First-principles data

DFT (PBEsol) run on Ru2Co5Ni (space group I4/mmm) finished: cell volume per atom = 11 Å3/atom
DFT (r2SCAN) run on PuGa (space group I4/mmm) finished: cell volume per atom = 22 Å3/atom
DFT (r2SCAN) run on In2B2Al3As7 (space group R3m) finished: cell volume per atom = 22 Å3/atom
DFT (LDA) run on Ir3Mg4 (space group R-3m) finished: cell volume per atom = 16 Å3/atom
hybrid DFT (HSE06) run on CsCl-type caesium bromide (space group Pm-3m) finished: cell volume per atom = 41 Å3/atom
MACE-MPA-0 (machine-learned potential) run on Mg2SbAs3 (space group Cmc21), 1.5 GPa finished: cell volume per atom = 28 Å3/atom
PET-OMat-S (machine-learned potential) run on cobalt digermanide (space group C2/m) finished: cell volume per atom = 15 Å3/atom
PET-OMat-S (machine-learned potential) run on Ir2Co8NiRu (space group C2) finished: cell volume per atom = 12 Å3/atom
r2SCAN+D3(BJ) run on ZrSe3 (space group Cmcm), at 4 GPa finished: cell volume per atom = 22 Å3/atom [expt.: ZrSe3 (P21/m) at ambient pressure: volume = 23.74 Å³/atom (diffraction)]
MACE-MPA-0 (machine-learned potential) run on PbPdPt2O6 (space group Cmmm) finished: cell volume per atom = 13 Å3/atom
DFT (PBEsol) run on Ag4Fe2Sn2Se7S (space group Pm), 2 GPa finished: cell volume per atom = 24 Å3/atom
DFT (r2SCAN) run on Sc2Nb2Fe2SiGe3 (space group Cm), +0.75% (100) biaxial strain finished: cell volume per atom = 16 Å3/atom
DFT (r2SCAN) run on V8FeCoZn2 (space group I4/mmm) (remark: doubtful) finished: cell volume per atom = 13 Å3/atom
r2SCAN-L run on erbium oxide fluoride (space group Cmme) finished: cell volume per atom = 11 Å3/atom
DFT (PBEsol) run on RhAl7 (space group P-6m2), 10 GPa finished: cell volume per atom = 15 Å3/atom
hybrid DFT (HSE06) run on Ag2CuAl (space group P4/mmm) (remark: doubtful: it relaxed to a cell whose proportions differ from the given one's by over 8%) finished: cell volume per atom = 15 Å3/atom
PET-MAD-S 1.6 (machine-learned potential) run on Ag3GeF7 (space group R3m) finished: cell volume per atom = 13 Å3/atom
PET-MAD-S 1.6 (machine-learned potential) run on Cs5HF4 (space group C2/m) finished: cell volume per atom = 28 Å3/atom
PET-OMAD-S (machine-learned potential) run on BaSrTe2 (space group P4/mmm) finished: cell volume per atom = 39 Å3/atom
rev-vdW-DF2 run on HfTiVTe6 (space group P3m1) finished: cell volume per atom = 27 Å3/atom
DFT (r2SCAN) run on ScIn2Al2N5 (space group R3m), ordered R3m structure with 40% unlike-atom pairs finished: cell volume per atom = 13 Å3/atom
DFT (r2SCAN) run on A15 Mo3Pt finished: cell volume per atom = 16 Å3/atom [expt.: volume = 15.50 Å³/atom (diffraction)]
SevenNet-0 (machine-learned potential) run on TaW6Cu (space group P4/mmm) finished: cell volume per atom = 16 Å3/atom
optPBE-vdW run on HfMnSe4 (space group C2/m) finished: cell volume per atom = 24 Å3/atom
DFT (PBEsol) run on LaTi7O12 (space group Im-3) finished: cell volume per atom = 11 Å3/atom
DFT (PBEsol) run on Ga2Al3P5 (space group Cm), -1.5% [100] uniaxial strain finished: cell volume per atom = 20 Å3/atom
r2SCAN+D3(BJ) run on C6H2Ga2Cl2O4 (space group P-1), +0.8% [100] uniaxial strain finished: cell volume per atom = 13 Å3/atom
DFT (r2SCAN) run on Nb6MnMg (space group Pm-3), -2.4% [111] uniaxial strain finished: cell volume per atom = 17 Å3/atom
DFT (r2SCAN) run on LaPd4Zn (space group F-43m) finished: cell volume per atom = 18 Å3/atom
HSE06+D3 run on Be2F3I (space group Cm) finished: cell volume per atom = 20 Å3/atom
PET-OMat-S (machine-learned potential) run on bct Sn (space group I4/mmm) finished: cell volume per atom = 28 Å3/atom [expt.: volume = 29.51 Å³/atom (diffraction)]
hybrid DFT (HSE06) run on CSi5 (space group R32), -1% biaxial strain in the (0001) plane finished: cell volume per atom = 16 Å3/atom